First-principles data

hafnium(IV) silicate (Cmmm), lattice parameters set to GeSiO4 values by PBEsol -> εs 16 [experiment: unstrained HfSiO4 (I41/amd): static permittivity = 9.71 (powder, LCR meter at 1 MHz)]
layered hexagonal AlN (P63/mmc), +1.5% biaxial strain in the (10-10) plane, other dimensions held by PBE (remark: doubtful) -> εs 104 [experiment: unstrained AlN (P63mc): static permittivity = 8.7 (ceramic, 298 K, at 1 kHz)]
antifluorite Li2S (Fm-3m), +3.6% biaxial strain in the (110) plane by LDA -> εs 8
zinc blende boron nitride, (001) biaxial strain, ε = +1% by PBE -> εs 7 [experiment: unstrained BN (zincblende, F-43m): static permittivity = 7.1]
ordered AlP0.5As0.5 (R3m), uniaxial [0001] strain of +1% by PBEsol -> εs 11
alpha-lithium metaborate, uniaxial [001] strain of -0.75% by PBEsol -> εs 5
NaLiNb2O4 (P-3m1) by PBE -> εs 13
GaAl4PAs4 (R3m), biaxially strained by +2% in the (0001) plane, cell otherwise fixed by PBE (remark: doubtful) -> εs 13
spinel Y2CdS4, at 0.5 gigapascals by r²SCAN -> εs 13
rock salt caesium fluoride (Fm-3m) by LDA -> εs 8 [experiment: static permittivity = 8.108 (300 K)]
LiBiO2 (P4mm), (100) biaxial strain, ε = +1.5% by PBE+D3(BJ) -> εs 20
Na2MoO4 (Fd-3m), +1% uniaxial strain along [001] by PBEsol -> εs 7 [experiment: unstrained Na2MoO4 (Fd-3m): static permittivity = 4.1 (ceramic, microwave, 13.394 GHz)]